Calculated properties

formula; symmetry; system; method; remark; result; lab value
Ti3Zn3C; Fd-3m; -; DFT-r2SCAN; -; bulk modulus B_0 141 GPa; -
orthorhombic lithium strontium phosphide (Li4Sr3P4); Immm, #71; -; r2SCAN+rVV10; -; "theoretical density 3.17 g/cm3; E_compound − E_competing phases -15 meV per atom; atomization energy per atom 3.51 eV atom⁻¹"; -
YSc3O; P21/c; -; DFT-r2SCAN; -; "theoretical density 3.85 g/cm3; E_compound − E_competing phases 79 meV per atom; atomization energy per atom 5.02 eV atom⁻¹; DOS(E_F) 0.64 per eV per atom"; -
monoclinic YSb3Te6; P21/m, #11; -; r2SCAN+rVV10; -; "shear modulus 12 GPa; Young modulus 32 GPa"; -
trigonal indium bismuth selenide (In2BiSe); P-3m1, #164; (11-20) slab; r2SCAN+rVV10; -; surface energy 0.36 J m⁻²; -
orthorhombic ZrVFe intermetallic; Amm2, #38; -; DFT-r2SCAN; -; magnetization M 0.24 μ_B/atom; -
trigonal calcium zinc phosphide (CaZn2P2); P-3m1, #164; -; DFT-HSE06; -; calculated E_gap 1.52 eV; -
hexagonal ZrCoSn intermetallic; P-62m, #189; -; DFT-r2SCAN; -; "max. atomic moment 1.33 Bohr magnetons; saturation magnetization 0.00 T; magnitude of the spin polarization at the Fermi level 0.00 %; ferromagnetic stabilization energy relative to the lowest competing magnetic order -90 meV per magnetic atom"; -
monoclinic Cs2Ca2TeO6; C2/m, #12; -; DFT-r2SCAN; -; "theoretical density 4.61 g/cm3; E_compound − E_competing phases 29 meV per atom; atomization energy per atom 4.41 eV atom⁻¹"; -
LaPdCuGa2; P4/nmm; (102) surface; DFT-r2SCAN; -; surface energy 1.23 J m⁻²; -
Fe7Al12; P-1; (1-11) surface; DFT-r2SCAN; -; work function 4.30 eV; -
monoclinic cupric iodate (Cu(IO3)2); P21/m, #11; -; r2SCAN+U+rVV10; -; bulk modulus B_0 43 GPa; -
orthorhombic radium silicide (RaSi); Cmcm, #63; -; DFT-r2SCAN; -; magnetization M 0.00 μ_B/atom; -
trigonal strontium bismuth oxide (SrBi2O6); P-31m, #162; -; AFQMC on the volume (with the RPA's size correction and r2SCAN's curve); -; "B_0 (AFQMC) 70 GPa; V_AFQMC 15.77 A^3/atom"; volume 15.77 Å³/atom (diffraction)
triclinic manganese iron molybdenum oxide (Mn2FeMoO6); P1, #1; -; r2SCAN+U; -; bulk modulus B_0 162 GPa; -
Mn2AlSi; I4/mmm; (312) surface; DFT-r2SCAN; -; surface energy 1.65 J m⁻²; -
hexagonal Ti5GaSn3 intermetallic; P63/mcm, #193; -; DFT-r2SCAN; -; "theoretical density 6.79 g/cm3; E_compound − E_competing phases -62 meV per atom; atomization energy per atom 4.47 eV atom⁻¹; DOS(E_F) 0.71 per eV per atom"; -
Ti2NbSi; P42/n; (111) surface; DFT-PBEsol; -; work function 3.90 eV; -
tetragonal Cr3MnAl2 intermetallic; P4mm, #99; -; DFT-r2SCAN; -; E_f -0.15 eV atom⁻¹; -
BaCaNI; R-3m; -; r2SCAN+rVV10; -; magnetization M 0.00 μ_B/atom; -
cubic CoIn2 intermetallic; Fm-3m, #225; -; DFT-PBEsol; -; volume 19.0 A^3/atom; CoIn2 (Fddd): volume 18.46 Å³/atom (diffraction)
monoclinic potassium nickel fluoride (K2Ni3F8); P21/c, #14; -; a test of r2SCAN+U's magnetic order (no splitting calculated); not an altermagnet; mean AM spin splitting at the HSE06 level 0.000 eV; -
LTO La2NiO4; -; -; r2SCAN+U; -; E_f -3.04 eV atom⁻¹; -
cubic SiAs4Se8; F-43m, #216; -; HSE06, with r2SCAN's spin-orbit correction; -; calculated band-gap energy (E_g) in the PV cell 0.99 eV; -
monoclinic yttrium zirconium nitride (Y3Zr2N4); C2/m, #12; (201) slab; DFT-r2SCAN; -; work function 2.80 eV; -
CaRh2O4; Pnma; -; DFT-HSE06; -; calculated E_gap 2.78 eV; -
CuFeO3; R-3; -; r2SCAN+U; -; E_f -1.10 eV atom⁻¹; -
orthorhombic Fe3Zn intermetallic; Cmmm, #65; -; DFT-r2SCAN; -; volume 12.2 A^3/atom; -
monoclinic CsLiSO3·2H2O; Cm, #8; -; r2SCAN+rVV10; -; magnetization M 0.00 μ_B/atom; -
orthorhombic niobium sulfide (Nb14S5); Pnma, #62; -; DFT-r2SCAN; -; magnetization M 0.00 μ_B/atom; -
monoclinic Zn2Sn2SbP3; C2, #5; -; DFT-HSE06; -; calculated E_gap 1.05 eV; -
Li2MgSiS4; Pmn21; -; PBE0; -; calculated E_gap 5.22 eV; -